Simulation summary

HSE06@PBE run on BiSbS3, two-dimensional (2D) nanosheet finished: calculated electronic band gap = 1.2 eV
HSEsol run on Mg6S3Te2Se in P31m finished: calculated electronic band gap = 2.7 eV
HSEsol run on SnZnO2 in P4mm, at 2 GPa finished: calculated electronic band gap = 1.6 eV
r2SCAN+rVV10 run on W3MoGeSi7 in Cm, +3.6% (001) biaxial strain finished: calculated electronic band gap = 0.0 eV
PBEsol run on ordered Sc0.6Ga0.4N in I4/mmm (remark: doubtful: the gap is so narrow that the bands may be crossed or inverted) finished: calculated electronic band gap = 0.1 eV
optB88-vdW run on ordered MoS1.5Se0.5 in Pmn21, +3% (010) biaxial strain finished: calculated electronic band gap = 0.3 eV; vs experiment: MoS1.5Se0.5 (alloy, P63/mmc): optical gap = 1.79 eV (1 layer, photoluminescence)
vdW-DF-cx run on 4H diamond (C) in P63/mmc finished: calculated electronic band gap = 4.5 eV; vs experiment: C (diamond, Fd-3m): band gap = 5.47 eV (300 K)
HSE06@PBE run on lithium indium gallium selenide (Li4In3GaSe8) in R3m finished: calculated electronic band gap = 0.9 eV
SCAN run on lithium nickel tungsten oxide (Li2NiW2O8) in P-1 finished: calculated electronic band gap = 2.3 eV
HSE06 run on rubidium copper telluride (RbCuTe) in P4/nmm finished: calculated electronic band gap = 1.2 eV
PW91 run on WCo3 intermetallic in P63/mmc, fixed WRu3 cell finished: calculated electronic band gap = 0.0 eV
mBJ run on YLuSi2O7 in C2/c finished: calculated electronic band gap = 7.1 eV
PBEsol run on Ba2ZrSnO6 in P4/mmm finished: calculated electronic band gap = 1.9 eV; vs experiment: BaZr0.5Sn0.5O3 (alloy, Pm-3m): band gap = 4.2 eV (UV-vis diffuse reflectance at room temperature)
HSE06@PBE run on Li3PS4 in I-42m, P = 5 GPa finished: calculated electronic band gap = 3.7 eV
PBEsol run on BiSbTe3, two-dimensional (2D) nanosheet, biaxial in-plane strain ε = +1.5% finished: calculated electronic band gap = 0.6 eV
LDA run on KNbCl6 in F-43m, +2.4% biaxial strain in the (001) plane, other dimensions held finished: calculated electronic band gap = 1.8 eV
vdW-DF-cx run on Ge5Si3 in R3m, +3% biaxial strain in the (0001) plane (remark: doubtful: so small a gap may close between the k-points) finished: calculated electronic band gap = 0.1 eV
r2SCANh run on zinc-blende TiC in F-43m finished: calculated electronic band gap = 1.1 eV
PBE0@PBE run on calcite CaCO3, P = 6 GPa finished: calculated electronic band gap = 8.1 eV
WC run on ordered Ge0.25Si0.75 in P-4m2, +1.2% (100) biaxial strain finished: calculated electronic band gap = 0.2 eV
HSE06 run on MgPbAs2 in P3m1, on the lattice of MgSnAs2 finished: calculated electronic band gap = 0.0 eV
LAK run on Zr2WMoN4 in Cm finished: calculated electronic band gap = 0.0 eV
HSEsol run on Cd3Zn5S8 in P3m1, +3% uniaxial strain along [1-100] finished: calculated electronic band gap = 2.2 eV
LDA run on titanium molybdenum chromium nitride (TiMo4Cr3N8) in P3m1, P = 8 GPa finished: calculated electronic band gap = 0.0 eV
PBE run on TaMnCoAl intermetallic in F-43m finished: calculated electronic band gap = 0.2 eV
GW (G0W0@PBE) run on indium gallium phosphide (InGa2P3) in Imm2, +2% (001) biaxial strain finished: calculated electronic band gap = 1.8 eV
HSEsol run on GeO2 in P41212, P = 6 GPa finished: calculated electronic band gap = 5.2 eV; vs experiment: GeO2 (rutile, P42/mnm) at ambient pressure: band gap = 4.6 eV
PBEsol run on Pb2GeS2Se in P3m1 finished: calculated electronic band gap = 0.4 eV
r2SCAN run on CoTe2, sheet finished: calculated electronic band gap = 0.0 eV
HSE06@PBE run on lithium bismuth chloride (LiBiCl4) in C2/m finished: calculated electronic band gap = 3.7 eV
PBEsol run on strontium hafnium tin oxide (Sr2HfSnO6) in P4/m, under uniaxial strain of +1.6% in the [100] direction finished: calculated electronic band gap = 3.1 eV
r2SCAN run on lutetium aluminum hafnium oxide (LuAlHfO5) in Amm2, P = 2 GPa finished: calculated electronic band gap = 4.0 eV